DFT results

Task: estimate the GGA-PBEsol result for CuO in Fm-3m.
Answer: average volume per atom 9.1 Å3/atom
In experiments on CuO (C2/c), the volume is 9.85 Å³/atom (diffraction).

Q: What does MACE-MPA-0+D3(BJ) (machine-learned potential) give for ordered Ta₀.₅Nb₀.₅Sb in No. 44?
A: The average volume per atom is 20.8 Å3/atom.

Task: estimate the GGA-PBE result for monoclinic gallium(III) oxide.
Answer: average volume per atom 11.1 Å3/atom
In the lab, it shows a volume of 10.44 Å³/atom (273 K, diffraction).

Q: What does r²SCAN give for ordered PbSe₀.₅Te₀.₅ in No. 99 ([001] axis strained uniaxially by -1%)?
A: The average volume per atom is 32.4 Å3/atom.

Q: What does PET-OMat-S (machine-learned potential) give for STO in No. 99?
A: The average volume per atom is 12.3 Å3/atom.
Experimentally, SrTiO3 (Pm-3m) has a volume of 11.91 Å³/atom (diffraction).

Q: What does PET-OMAD-S (machine-learned potential) give for ordered Cs₀.₅Li₁.₅S in No. 164 (-1% equibiaxial strain in (0001))?
A: The average volume per atom is 31.1 Å3/atom.

Task: estimate the LDA result for Zn5S3Te2 in R3m (-1% uniaxial strain along [11-20]).
Answer: average volume per atom 21.9 Å3/atom

Task: estimate the r²SCAN result for WGeSi in No. 72 ([010] axis strained uniaxially by -1.2%).
Answer: average volume per atom 14.1 Å3/atom

Task: estimate the GGA-PBEsol result for layered perovskite Li₂La₂Ti₃O₁₀.
Answer: average volume per atom 11.4 Å3/atom

Task: estimate the MACE-MPA-0 (machine-learned potential) result for HgZn₃S₃Se in No. 156 ([11̄00] axis strained uniaxially by +2%).
Answer: average volume per atom 22.8 Å3/atom

Q: What does GGA-PBE give for CoCuAl₅ intermetallic in No. 8?
A: The average volume per atom is 14.3 Å3/atom.

Q: What does PET-OMat-S+D3(BJ) (machine-learned potential) give for Zr₃Ge₃N₈ in No. 44?
A: The average volume per atom is 12.2 Å3/atom.